Computed values

Li2MgMn3O8 (R-3m) / PET-OMat-S (machine-learned potential) / V/N 10.3 A^3/atom
GaInO3 (R32, no. 155) / PBEsol / V/N 11.2 A^3/atom; vs expt.: GaInO3 (P63/mmc): volume = 11.42 Å³/atom (diffraction)
Al3N2As (Cm, no. 8) / PBE / V/N 13.7 A^3/atom
InAlK2Te4 (I-42m, no. 121) / PET-OMAD-S (machine-learned potential) / V/N 32.2 A^3/atom